At the G₀W₀@r2SCAN level, rhombohedral Rb2Cd(CO3)2 (space group R-3m) (start: r²SCAN) shows a smallest vertical quasi-particle gap at the G₀W₀ level with an r²SCAN reference of 6.03 eV and a difference between the direct and fundamental band gaps (G0W0 from r2SCAN) of 0.00 eV.
At the G₀W₀@r2SCAN level, rhombohedral TeO3 (space group R-3c) (start: r²SCAN) shows a smallest vertical quasi-particle gap at the G₀W₀ level with an r²SCAN reference of 2.96 eV and a difference between the direct and fundamental band gaps (G0W0 from r2SCAN) of 0.05 eV.
According to G₀W₀@r2SCAN, Rb2Na2TiO4 (space group I-42m) (start: r²SCAN) has a smallest vertical quasi-particle gap at the G₀W₀ level with an r²SCAN reference of 5.60 eV and a difference between the direct and fundamental band gaps (G0W0 from r2SCAN) of 0.05 eV.
At the G₀W₀@r2SCAN level, cubic lutetium cadmium selenide (Lu2CdSe4) (space group Fd-3m) (start: r²SCAN) shows a smallest vertical quasi-particle gap at the G₀W₀ level with an r²SCAN reference of 2.04 eV and a difference between the direct and fundamental band gaps (G0W0 from r2SCAN) of 0.00 eV.
According to G₀W₀@r2SCAN, monoclinic Mg2Ge2As3P (space group C2) (start: r²SCAN) has a smallest vertical quasi-particle gap at the G₀W₀ level with an r²SCAN reference of 2.06 eV and a difference between the direct and fundamental band gaps (G0W0 from r2SCAN) of 0.00 eV.
In the lab, CaMg2N2 (P-3m1) shows a band gap of 3.2 eV (trigonal P-3m1, powder, 300 K, diffuse reflectance). According to G₀W₀@r2SCAN, trigonal calcium magnesium nitride (CaMg2N2) (space group P-3m1) (start: r²SCAN) has a smallest vertical quasi-particle gap at the G₀W₀ level with an r²SCAN reference of 3.77 eV and a difference between the direct and fundamental band gaps (G0W0 from r2SCAN) of 0.00 eV.
At the G₀W₀@r2SCAN level, trigonal magnesium cadmium oxide (Mg2CdO3) (space group P-3m1) (start: r²SCAN) shows a smallest vertical quasi-particle gap at the G₀W₀ level with an r²SCAN reference of 4.53 eV and a difference between the direct and fundamental band gaps (G0W0 from r2SCAN) of 0.12 eV.
According to G₀W₀@r2SCAN, orthorhombic magnesium mercury selenide (MgHg2Se3) (space group Imm2) (start: r²SCAN) has a smallest vertical quasi-particle gap at the G₀W₀ level with an r²SCAN reference of 1.09 eV and a difference between the direct and fundamental band gaps (G0W0 from r2SCAN) of 0.00 eV.
According to G₀W₀@r2SCAN, tetragonal magnesium mercury selenide (MgHgSe2) (space group P-4m2) (start: r²SCAN) has a smallest vertical quasi-particle gap at the G₀W₀ level with an r²SCAN reference of 1.84 eV and a difference between the direct and fundamental band gaps (G0W0 from r2SCAN) of 0.00 eV.
As measured, Ba5Nb4O15 (P-3m1) has a smallest direct gap of 3.9 eV (powder, diffuse reflectance). According to G₀W₀@r2SCAN, trigonal barium niobium oxide (Ba5Nb4O15) (space group P-3m1) (start: r²SCAN) has a smallest vertical quasi-particle gap at the G₀W₀ level with an r²SCAN reference of 4.52 eV and a difference between the direct and fundamental band gaps (G0W0 from r2SCAN) of 0.01 eV.
At the G₀W₀@r2SCAN level, cubic magnesium zinc selenide (Mg3ZnSe4) (space group P-43m) (start: r²SCAN) shows a smallest vertical quasi-particle gap at the G₀W₀ level with an r²SCAN reference of 4.00 eV and a difference between the direct and fundamental band gaps (G0W0 from r2SCAN) of 0.00 eV.
According to G₀W₀@r2SCAN, K2Ga3 (space group I4/mmm) (start: r²SCAN) has a smallest vertical quasi-particle gap at the G₀W₀ level with an r²SCAN reference of 1.00 eV and a difference between the direct and fundamental band gaps (G0W0 from r2SCAN) of 0.12 eV.